DFT results

SrCdO2 (R-3m) was studied in HSE06, where its computed smallest direct gap equals 3.65 eV, its computed Eg^SOC equals 3.17 eV, its density equals 6.50 g/cm^3 and its ΔE vs. competing phases equals 23 meV/atom. Mn₄Co₄Ni₄GeSi₃ (P4mm) was studied in r²SCAN, where its maximum local magnetic moment equals 3.46 μ_B, its magnetic polarization J equals 1.32 T, its absolute spin polarisation at the Fermi level equals 20 % and its ferromagnetic stabilization energy relative to the lowest competing magnetic order equals 59 meV per magnetic atom. Na₄CuSc₂In₃ZrS₁₂ (001) (P2/m) was studied in r²SCAN+rVV10, where its E_surf equals 0.14 J m-2. Within r²SCAN+rVV10, RbNa₂Th₆Mg₈P₈N₆H (I4/mmm) is found to have a density of 5.40 g/cm^3, a ΔE vs. competing phases of -2 meV/atom and a cohesive energy Ec of 4.89 eV/atom. Within PBEsol against the same mixture relaxed again, Lu15In4HfN20 (R3m) (compare: mixture) is found to have a PBEsol decomposition energy ΔE_decomp (compound minus competing-phase mixture) of 37 meV/atom. LiAgSiS₃ (P2₁/c) was studied in r²SCAN+rVV10, where its bulk modulus B0 equals 46 GPa. Within r²SCAN, LiAc₂AgO₄ (P1̄) is found to have a magnetic moment per atom of 0.00 μB per atom. Within G0W0 from r²SCAN, Zn₂VReO₈ (C2) is found to have a G0W0-corrected r2SCAN minimum direct band gap of 5.32 eV and a smallest vertical gap minus band gap by single-shot GW on r2SCAN orbitals of 0.09 eV. Fe7Ni8Ge8 (F-43m) (compare: mixture) was studied in RPBE, where its V0 (RPBE) equals 15.24 Å3/atom, its RPBE formation energy equals -0.027 eV/atom and its highest RPBE on-site magnetic moment equals 2.96 μ_B. Within HSE06, LaYO₃ (lanthanum yttriate) (Ibca) is found to have a computed smallest direct gap of 5.24 eV, a computed Eg^SOC of 5.22 eV, a density of 5.55 g/cm^3 and a ΔE vs. competing phases of 32 meV/atom. Within DD-r²SCANH with spin-orbit coupling, tetragonal PbTiO3 (P4mm) is found to have an excess of the smallest direct bandgap over the fundamental bandgap at the DD-r2SCANH level of 0.80 eV. Within r²SCAN+rVV10, without spin-orbit coupling, averaged at 300 K, over all directions, Cs₃K(TeO₃)₂ (P3̄m1) is found to have a mean hole effective mass mh* of 5.82 m_e. Nb3AlC2 (P-3m1) was studied in LDA, where its heat of formation equals -0.57 eV/atom. Zn₇Ge(SH)₈Cl₈ (P1) was studied in r²SCAN, where its shear modulus G equals 7 GPa and its E equals 16 GPa. InGaW₆Te₆ (Pm) was studied in r²SCAN, where its area-weighted mean surface energy from the Wulff construction equals 0.14 J m-2, its area fraction of the dominant facet family in the Wulff shape equals 32 %, its equilibrium crystal shape (ECS) flatness equals 1.04, its elongation of the equilibrium morphology equals 9.73, its sphericity of the equilibrium crystal shape equals 0.58 and its 5 nm particle formation energy equals -0.016 eV/atom. Ba₂SiSe₄ (Pnma) was studied in r²SCAN+rVV10, where its heat of formation equals -1.70 eV/atom. Within r²SCAN, a neutral Cu vacancy in Cu2HgIn2S5 (Cm) (Cu-rich) is found to have a defect formation enthalpy ΔHf of 0.67 eV. AgAu2TaTe4 (P-42m) was studied in r²SCAN+rVV10, where its magnetic moment per atom equals 0.00 μB per atom. Within HSE06, WSeS (tungsten sulfide selenide) (P3̄m1) is found to have a computed smallest direct gap of 2.10 eV. Experimentally, WSeS (alloy, P63/mmc) has an optical gap of 1.77 eV (1 layer, micro-photoluminescence peak). The (110) surface of AgCuAl2Te4 (I-4) was studied in r²SCAN+rVV10, where its E_surf equals 0.48 J m-2. spinel magnesium orthogermanate was studied in G0W0 with spin-orbit coupling, where its computed band gap Eg equals 6.56 eV. As measured, Mg2GeO4 (spinel, Fd-3m) has an optical gap of 5.1 eV (film, spectroscopic ellipsometry). Lu₂O₂(O₂) (C2/m) was studied in r²SCAN, where its density equals 9.47 g/cm^3, its ΔE vs. competing phases equals 25 meV/atom and its cohesive energy Ec equals 6.53 eV/atom. TaOI₂ (Pmmn) was studied in HSE06, where its computed band gap Eg equals 1.77 eV. Within r²SCAN, BaCaLa₆Cu₄N₈ (Amm2) is found to have an E_surf for the lowest-energy termination of the most easily formed face of 0.55 J m-2 and a WF of the most easily formed facet in its most stable termination of 1.51 eV. Within HSE06, NaNbO₃ (sodium metaniobate) (P1̄) is found to have a computed band gap Eg of 5.16 eV. Measurements on NaNbO3 (Pbcm) find a band gap of 3.48 eV. Hf₅Sb₃ (P6₃/mcm) was studied in r²SCAN, where its heat of formation equals -0.49 eV/atom. Cu₂GaS₃ (Imm2) was studied in r²SCAN, where its volume per atom equals 18.2 Å3/atom. Within r²SCAN, NiCuSn2 (P-3m1) is found to have a heat of formation of -0.11 eV/atom. Within r²SCAN, ScGaWO₆ (C2/c) is found to have a heat of formation of -2.63 eV/atom. InGa3S6 (Pc) was studied in r²SCAN+rVV10, where its bulk modulus B0 equals 37 GPa. F_{O} in calcite-type aluminium orthoborate was studied in r²SCAN, against HSE06's band edges, where its donor energy level below the bottom of the conduction band equals 1.54 eV, its acceptor level above the VBM equals 6.85 eV and its depth of the deepest F level equals 1.54 eV. Within r²SCAN, the (131) surface of Sm3Si2B12 (Cmmm) is found to have an E_surf of 1.61 J m-2.